With DFT-r2SCAN, we obtain for MnFe4Ga [P-1] a site magnetic moment (max.) of 3.44 μB, a saturation magnetization of 2.16 T, a magnitude of the spin polarization at the Fermi level of 41 % and an energy advantage of parallel spin alignment over the best alternative arrangement of 58 meV per magnetic atom. Calculations on Ti3V2Mn3 [Immm] with DFT-r2SCAN yield a site magnetic moment (max.) of 1.73 μB, a saturation magnetization of 0.00 T and a magnitude of the spin polarization at the Fermi level of 0.00 %. Calculations on Ni2NpSi2 [I4/mmm, tetragonal] with DFT-r2SCAN yield a site magnetic moment (max.) of 3.53 μB, a saturation magnetization of 0.00 T, a magnitude of the spin polarization at the Fermi level of 0.00 % and an energy advantage of parallel spin alignment over the best alternative arrangement of -24 meV per magnetic atom. Calculations on WSn7Ag32Se32 [Cm, monoclinic] with r2SCAN+rVV10 (remark: the magnetic order is undecided) yield a site magnetic moment (max.) of 0.99 μB, a saturation magnetization of 0.01 T and an energy advantage of parallel spin alignment over the best alternative arrangement of 0.0 meV per magnetic atom. Calculations on Fe3Si2 [R-3m, rhombohedral] with DFT-r2SCAN yield a site magnetic moment (max.) of 2.21 μB, a saturation magnetization of 0.00 T, a magnitude of the spin polarization at the Fermi level of 0.00 % and an energy advantage of parallel spin alignment over the best alternative arrangement of -34 meV per magnetic atom. With DFT-r2SCAN, we obtain for PtFe4 [I4/m, tetragonal] a site magnetic moment (max.) of 2.96 μB, a saturation magnetization of 2.20 T, a magnitude of the spin polarization at the Fermi level of 55 % and an energy advantage of parallel spin alignment over the best alternative arrangement of 129 meV per magnetic atom. Calculations on Ti3MnSr4O12 [Im-3m, cubic] with DFT-r2SCAN yield a site magnetic moment (max.) of 2.46 μB, a saturation magnetization of 0.00 T and an energy advantage of parallel spin alignment over the best alternative arrangement of -3 meV per magnetic atom. Calculations on monoclinic MnGeO3 with r2SCAN+U+rVV10 yield a site magnetic moment (max.) of 4.21 μB, a saturation magnetization of 0.00 T and an energy advantage of parallel spin alignment over the best alternative arrangement of -16.6 meV per magnetic atom. In the lab, it shows an ordered moment of 4.29 μB (for Mn, 4 K, neutron powder diffraction). With DFT-r2SCAN, we obtain for GaRuU [P-62m, hexagonal] a site magnetic moment (max.) of 1.87 μB, a saturation magnetization of 0.43 T, a magnitude of the spin polarization at the Fermi level of 5 % and an energy advantage of parallel spin alignment over the best alternative arrangement of 18 meV per magnetic atom. With DFT-r2SCAN, we obtain for InRu3Co [Cm, monoclinic] a site magnetic moment (max.) of 1.87 μB, a saturation magnetization of 0.00 T, a magnitude of the spin polarization at the Fermi level of 0.00 % and an energy advantage of parallel spin alignment over the best alternative arrangement of -7 meV per magnetic atom. With r2SCANh, we obtain for WTa7Ba8O16N8 [P4mm, tetragonal] a site magnetic moment (max.) of 0.29 μB, a saturation magnetization of 0.00 T and an energy advantage of parallel spin alignment over the best alternative arrangement of -58 meV per magnetic atom. With r2SCAN+rVV10, we obtain for CuBa2O2Br2 [I4/mmm, tetragonal] a site magnetic moment (max.) of 0.49 μB, a saturation magnetization of 0.00 T and an energy advantage of parallel spin alignment over the best alternative arrangement of -66 meV per magnetic atom. Calculations on tetragonal spinel Mn2MgO4 with r2SCAN+U yield a site magnetic moment (max.) of 3.33 μB, a saturation magnetization of 0.00 T and an energy advantage of parallel spin alignment over the best alternative arrangement of -46 meV per magnetic atom. When Mn2MgO4 (phase not stated) is measured, the saturation moment per atom is 0.029 μB (4.2 K, approximate). Calculations on W7ZrS16 [R3m, rhombohedral] with HSE06+D3 yield a site magnetic moment (max.) of 0.14 μB and a saturation magnetization of 0.00 T. Calculations on CuIrGd [Pnma, orthorhombic] with DFT-r2SCAN (remark: the magnetic order is undecided) yield a site magnetic moment (max.) of 7.04 μB, a saturation magnetization of 1.51 T, a magnitude of the spin polarization at the Fermi level of 1 % and an energy advantage of parallel spin alignment over the best alternative arrangement of 1 meV per magnetic atom. Calculations on Magnéli phase V4O7 with r2SCAN+U+rVV10 yield a site magnetic moment (max.) of 1.42 μB, a saturation magnetization of 0.63 T and an energy advantage of parallel spin alignment over the best alternative arrangement of 8 meV per magnetic atom.